MgO (space group Fm-3m) by PBEsol+U => volume 9.4 Å³ per atom; vs lab value: volume = 9.34 Å³/atom (diffraction)
orthorhombic NbO₈TaTi₂ (space group Pmmm) by optB86b-vdW => calculated band gap 0.00 eV
rhombohedral SZn (space group R3m), substitutional antimony impurity at the sulfur site (SbS) (site 1 of 3), on 1 of 12 sublattice sites by LDA => substitution energy 3.26 eV
orthorhombic Fe₂PdPt(110) slab (space group Pmmm), 8.7 Å thin film by LDA => work function 5.31 eV
Ga4AlSb3As2 (space group Imm2) by PBE => energy of mixing from Ga4AlSb5 and Ga4AlAs5 in the Imm2 structure 16.59 meV/atom
tetragonal Al₂Ru (space group I4/mmm), substitutional copper impurity at the ruthenium site (CuRu), on 1 of 9 sublattice sites by PBEsol => calculated gap between filled and empty levels 0.000 eV
orthorhombic Hf₃Se₈W (space group Pmm2), substitutional sulfur impurity at the selenium site (SSe) (site 2 of 4), on 1 of 16 sublattice sites by optB88-vdW (remark: doubtful: it includes the strain energy of another functional's geometry) => substitution energy -0.68 eV
rhombohedral CaSiTe₃ (space group R3m), two-dimensional crystal, 2L by rev-vdW-DF2 => mean distance to the nearest neighbour 2.908 Å, height between the outermost atoms 18.38 Å, mean spacing of the layers 10.78 Å
Sr2InPO6 (space group Fm-3m), (110) surface, 8.2 Å film by HSE06@PBE => ionization energy 6.41 eV
CdPbSTe (space group R3m), (11-20) surface, 6.3 Å film by PBEsol => electron affinity 3.26 eV
rhombohedral Al₃AsGa₂Sb₄(112̄0) slab (space group R3m), 4.3 Å thin film by PBE => surface energy 0.41 J/m²
Zr2AlP (space group Pmn21) by r2SCAN => density of states within about 0.4 eV of the Fermi level 0.339 states/eV per atom
diamond cubic Si (space group Fd-3m), (110) surface, 3.8 Å film, hydrogen-capped by LDA => surface energy relative to the bulk and H2 molecules 0.032 J/m²
monoclinic HfSi₄TiZr₂ (space group Pm), neutral native silicon interstitial (Siᵢ), vs. pure elements, 32 atoms/cell by rVV10 (remark: doubtful: it includes the strain energy of another functional's geometry) => formation energy 4.32 eV
trigonal Ag₂Au(101̄1) slab (space group P3̄m1), 4.8 Å thin film by PBEsol => density of states within about 0.2 eV of the Fermi level 0.296 states/eV per atom
monoclinic Al₆NbTa(010) slab (space group C2/m), 9.6 Å thin film by PBE => density of states within about 0.2 eV of the Fermi level 0.451 states/eV per atom